vdW-DF-cx gives a two-dimensional crystal of rhombohedral chromium trichloride (1 ML) a theoretical band gap of 1.76 eV. When CrCl3 (2D monolayer of edge-sharing CrCl6 octahedra, R-3) is measured, the band gap is 2.68 eV (monolayer, film, 4.3 K, scanning tunnelling spectroscopy).
DFT-LDA predicts that Ba2SrZr2Nb2O12 (R-3m) (remark: doubtful: it includes the strain energy of another functional's geometry) has a mixing enthalpy with respect to R-3m Sr3Zr2Nb2O12 and R-3m Ba3Zr2Nb2O12 of -1.928 meV/atom.
DFT (PBE) gives the (010) surface of monoclinic HfO2 (P21/c) (5.2 Å film) an E_vac − E_VBM of 3.91 eV.
HSE06@PBE predicts that the (11-20) face of w-boron nitride (slab thickness = 7.6 Å) has a theoretical band gap of 5.46 eV. In experiments on bulk BN (phase not stated), the band gap is 6.4 eV (300 K, indirect).
DFT (PBE) gives Pd at the Co position in B20 cobalt monogermanide (substitution level 1/16) a substitution energy of 0.03 eV.
PET-MAD-S 1.6+D3(BJ) (machine-learned potential) predicts that HgZnSeTe (R3m) has a VRH shear modulus G of 17.29 GPa, a Hill-averaged Young's modulus of 46.28 GPa, an elastic stiffness c11 of 69.21 GPa, an elastic stiffness c12 of 31.68 GPa, an elastic stiffness c13 of 35.29 GPa and an elastic stiffness c33 of 92.50 GPa.
DFT (PBE) gives neutral interstitial C in zincblende germanium carbide (54-atom host supercell) a maximum displacement of a host atom from its unrelaxed position of 0.667 Å.
DFT (PBEsol) gives Zn at the Pt position in W6RhPt (P4/mmm) (substitution level 1/4) an electronic DOS in a window of about ±0.4 eV centered on the Fermi energy of 0.801 states/eV per atom.
DFT-LDA predicts that the (100) face of VTaO4 (Cmmm) (slab thickness = 6.6 Å) (remark: doubtful: it includes the strain energy of another functional's geometry) has a surface energy of 1.24 J m-2.
DFT-LDA gives Cd2HgSTe2 (Imm2) a lowest ω_opt(Γ) (< 0 if imaginary) of 22.05 cm^-1.
PET-OMat-S (machine-learned potential) gives a neutral Pt vacancy (site 2 of 3) in IrPt7 (Cmmm) (supercell of 32 atoms, under platinum-rich conditions) a defect formation enthalpy ΔH_f of 0.73 eV.
DFT (PBEsol) predicts that InAl2P3 (I-4m2) has an ε(0) of 11.5.
rigid-ion Morse (force field) gives the (11-20) face of lithium niobate-type zinc metagermanate (slab thickness = 10.2 Å) a surface energy of 1.95 J m-2.
DFT (PBEsol) predicts that N at the C position (site 1 of 3) in SnC (tin carbide) (P3m1) (16.7% N doping) has an electronic DOS in a window of about ±0.4 eV centered on the Fermi energy of 0.224 states/eV per atom.
DFT (PBEsol) predicts that ZrSiO4 (I-4m2) has an ε(0) of 4.2. Experimentally, ZrSiO4 (zircon, I41/amd) has a static permittivity of 12 (293 K).
DFT (PBEsol) gives P at the O position (6-fold site) in Sr2ZrTiO6 (I4/m) (substitution level 1/24) a theoretical widest band gap in the vicinity of the Fermi level of 0.892 eV and a theoretical electronic gap between occupied and empty levels of 0.501 eV.
PET-OMat-S (machine-learned potential) gives InGaAl2Sb4 (Pm) a K_0 of 44 GPa.
rev-vdW-DF2 gives a two-dimensional crystal of 3R-niobium disulphide (3 monolayers) a WF of 6.32 eV.
r2SCAN meta-GGA gives As at the Si position (next to 3 C) in Si3C (R3m) (substitution level 1/21) a substitution energy of 1.13 eV.
rVV10 gives MgSiTe3 (R3m) a lattice parameter a of 3.989 Å, a c-axis length of 30.96 Å, a ρ of 5.080 g/cm3, an average nearest-neighbor distance of 2.826 Å and an average spacing between adjacent layers of 10.32 Å.
DFT (PBE) gives WMo2Si6 (C222) a theoretical electronic gap between occupied and empty levels of 0.000 eV.
rev-vdW-DF2 gives α-germanium monoselenide (Pnma) a lattice parameter a of 11.00 Å, a unit cell dimension b of 3.892 Å, a c-axis length of 4.382 Å, a ρ of 5.365 g/cm3, an average nearest-neighbor distance of 2.589 Å and an average spacing between adjacent layers of 5.502 Å. Experimentally, it has a = 10.833, b = 3.836, c = 4.395 Å (orthorhombic alpha-GeSe, single crystal, 250.7 K, Pnma setting, single-crystal XRD, on the paper's own axes) and a density of 5.6 g/cm³.
revPBE+D3 gives the (100) surface of Ga2AlPAs2 (I-4m2) (4.0 Å film) an electron affinity (EA) of 3.43 eV.
HSE06@PBE predicts that the (0001) face of quartz (silicon dioxide) (P3_221) (slab thickness = 7.3 Å) has an electron affinity (EA) of 4.34 eV. Experiment gives SiO2 (amorphous) an electron affinity of 0.9 eV (298 K).
HSEsol gives ordered Sn0.5Ge0.5Se (Pmc2_1) a theoretical minimum direct band gap of 1.391 eV.
PET-MAD-S 1.6 (machine-learned potential) predicts that the (100) face of In2GaAs3 (I-4m2) (slab thickness = 6.3 Å) has a surface energy of 0.64 J m-2.
DFT (PBE) predicts that a neutral Pt vacancy in Fe6PtNi (Fm-3m) (32-atom cell, from the pure elements) has a defect formation enthalpy ΔH_f of 2.74 eV.
DFT (PBEsol) gives the (010) face of TaPtAl2 (Pmc2_1) (slab thickness = 17.0 Å) an average nearest-neighbor distance of 2.673 Å, a film thickness (nucleus to nucleus) of 15.41 Å and a minimum nearest-neighbour distance of 2.578 Å.
DFT-LDA predicts that Sn at the Al position (5-fold site) in Al2SiO5 (Pnnm) (substitution level 1/8) (remark: doubtful: it includes the strain energy of another functional's geometry) has a substitution energy of 6.84 eV.
DFT (PBE) gives LiMg2 (P63/mmc) an enthalpy of formation of -0.04 eV per atom.
PET-MAD-S 1.6 (machine-learned potential) gives the (001) face of TaNb2CN2 (Immm) (slab thickness = 14.2 Å) a surface energy of 1.83 J m-2.
DFT (PBEsol) gives ordered Al1.5Ga0.5O3 (Cm) a volume of 9.7 Å³ per atom.